DFT results

With PBEsol+DMFT, we obtain for Co2ScO6 (space group P-31m) a largest lasting moment of a d shell in the paramagnet of 1.028 μB, a largest instantaneous moment of a d shell of 1.739 μB and a mass enhancement of the quasiparticles of 2.191.
With DFT-LDA, we obtain for K2Sb2TeSe3 (space group P1) a mean electron effective mass of 0.36 m_e.
With HSE, we obtain for W3Ag2Ni (space group P4/mmm) a lowest optical phonon at the zone centre (negative if imaginary) of 60.60 cm⁻¹.
Calculations on W3VCrN5 (space group R3m) (at 1.5 GPa) with r²SCAN (remark: not the ground state) yield a calculated band gap of 0.0 eV.
With GGA-PBEsol, we obtain for Ti4Ru3Cu (space group Fmmm) a density of states within about 0.4 eV of the Fermi level of 0.613 states/eV per atom and an energy relative to the Pmmm order of 6.370 meV/atom.
With HSE06+BSE, we obtain for CN (space group Pnnm) (under 4 GPa pressure) a refractive index at 589 nm with excitons of 2.289. As measured, CN (Pbca) has a refractive index of 1.462 (film, at 670 nm, 100 K, two-laser interferometry).
Calculations on Li3NbS2Se2 (space group Cmm2) (+0.8% (100) biaxial strain) with GGA-PBEsol (remark: doubtful) yield a hole mass (harmonic mean over directions) of 1.775 m_e.
Calculations on Ba2CdS3 (space group Pnma) (+5.4% [100]/[001] shear strain) with r²SCAN yield a mean distance to the nearest neighbour of 2.757 Å, a shortest distance from Cd to its first shell of neighbours of 2.520 Å and a longest distance from Cd to its first shell of neighbours of 2.585 Å.